Computed values

At the GGA-PBEsol level, Sn2Si2CGe3 (space group Amm2) (-1.5% uniaxial strain along [001]) (remark: without LO-TO splitting) shows a highest zone-center phonon frequency of 514 cm⁻¹.
According to MVS, Na₂PoI₆ (space group I4/m, No. 87) has a mean electron effective mass of 0.66 electron masses.
According to HSE, Rb₂SrCd₂O₄ (space group C2/m, No. 12) (at the lattice parameters of Rb₂BaCd₂O₄) has a calculated smallest direct gap of 2.573 eV.
At the PBEsol+SOC level, Li₂CaSnTe₂Se₂ (space group Fmm2, No. 42) (remark: doubtful) shows a mean electron effective mass of 0.45 electron masses.
At the r²SCAN level, SrPt₃Tl₂ (space group P6/mmm, No. 191) shows a volume of 22 Å³ per atom.
According to LAK, GaN has a calculated band gap of 2.7 eV. Measurements on it find a band gap of 3.51 eV (wurtzite, 2 K).
According to PET-OMAD-S (machine-learned potential), MgHg₂Zn₂Se₅ (space group Imm2, No. 44) has a formation energy of -0.6 eV per atom.
According to vdW-DF3-opt2, Cu2Al (space group I4/mmm) (on the lattice of Au2Al) (remark: without LO-TO splitting) has a highest zone-center phonon frequency of 138 cm⁻¹.
At the r2SCAN-L level, Co₂HfGa (space group P4/mmm, No. 123) (+1.5% (001) biaxial strain) (remark: doubtful) shows an energy relative to the unstrained cell of 3.197 meV/atom.
At the r2SCAN+D3(BJ)-ATM level, ordered Zr₁.₅Ti₁.₅Te₂ (space group Amm2, No. 38) shows a volume of 24 Å³ per atom.
At the GGA-PBEsol level, TaNi5 (space group F-43m) (+2.4% uniaxial strain along [111], other dimensions held) (remark: without LO-TO splitting) shows a highest zone-center phonon frequency of 449 cm⁻¹.
At the r²SCAN level, TiMo₂Cu (space group F4̄3m, No. 216) shows a density of states within about 0.2 eV of the Fermi level of 1.103 states/eV per atom, a mean Fermi velocity of 2.595 10⁵ m/s, a Drude plasma energy (mean over directions) of 4.648 eV and a resistivity times mean free path, ρλ (mean over directions) of 7.473 10⁻¹⁶ Ω m².
According to HSE, ordered AlAs₀.₂₅P₀.₇₅ (space group Pmm2, No. 25) has a calculated band gap of 2.0 eV.
According to HSE, MgMoO₄ (space group C2/c, No. 15) has a calculated band gap of 4.3 eV. Experiment gives MgMoO4 (C2/m) a band gap of 4.97 eV (single crystal, optical absorption edge).
According to SevenNet-l3i5 (machine-learned potential), Cu₄Zn₂SiGeS₈ (space group Pm, No. 6) (at the lattice parameters of Cu₄Cd₂SiGeS₈) (remark: without LO-TO splitting) has a highest zone-center phonon frequency of 446 cm⁻¹.
At the LDA level, BeZnSi2As4 (space group I-42m) shows a mean electron effective mass of 0.16 electron masses.
At the vdW-DF2 level, BaCu (space group R3̄m, No. 166) shows a density of states within about 0.2 eV of the Fermi level of 0.533 states/eV per atom.
At the SevenNet-l3i5 (machine-learned potential) level, Mg₂Cd₄TeSSe₄ (space group C2/m, No. 12) (-1.5% (001) biaxial strain) shows a volume of 23 Å³ per atom.
At the rev-vdW-DF2 level, NaCuC2 (space group P4/mmm) shows a bulk modulus of 45 GPa.
At the HSE12s level, Mg4IrNiIn2 (space group P-6m2) shows a volume of 19 Å³ per atom.
According to GGA-PBEsol, CaPN (space group P21/m) has a mean distance from the P site to its first shell of neighbours of 1.635 Å.
According to MACE-MPA-0 (machine-learned potential), Al₅P₃AsSb (space group R3m, No. 160) has an elastic constant C44 of 32.75 GPa, a Poisson's ratio (Hill average) of 0.309, a Vickers hardness (empirical estimate) of 5.436 GPa, a longitudinal speed of sound in a polycrystal of 6.478 km/s, a transverse speed of sound in a polycrystal of 3.405 km/s and an elastic Debye temperature of 400.4 K.
At the r²SCAN level, ZnAu₂GeS₂Se₂ (space group C2, No. 5) shows a density of 6.494 g/cm³, a mean distance to the nearest neighbour of 2.338 Å, a lattice constant a of 11.53 Å, a lattice constant b of 6.215 Å, a lattice constant c of 6.538 Å and a β of the conventional cell of 124.6 °.
At the GGA-PBEsol level, ZrPd₂O₆ (space group P3̄1m, No. 162) (-0.5% [11̄00] uniaxial strain) shows a volume of 11 Å³ per atom.
According to GGA-PBEsol, NaLuPo2 (space group R-3m) (remark: doubtful) has a static dielectric constant of 18.
At the LDA level, MgLaNi₂As₂ (space group P3̄m1, No. 164) shows a formation energy of -0.8 eV per atom.
According to rev-vdW-DF2, La₂PdPt (space group Amm2, No. 38) has a density of states within about 0.2 eV of the Fermi level of 0.738 states/eV per atom and a mean Fermi velocity of 5.073 10⁵ m/s.
According to WC, LaIn₂NC₂ (space group P3̄m1, No. 164) has a bulk modulus of 123 GPa.
At the SevenNet-l3i5 (machine-learned potential) level, ordered YSb₀.₂P₀.₈ (space group Immm, No. 71) shows a bulk modulus of 82 GPa.
At the HSE level, Au₄AgSn₃ (space group Pmm2, No. 25) (-1% [001] uniaxial strain) shows a calculated band gap of 0.0 eV.
According to r2SCAN+rVV10, Ti₂Pt (space group I4/mmm, No. 139) has a volume of 16 Å³ per atom.
At the PET-OMAD-S (machine-learned potential) level, B11 TiCu (+1.2% (100) biaxial strain) shows a lowest optical phonon at the zone centre (negative if imaginary) of 173.8 cm⁻¹.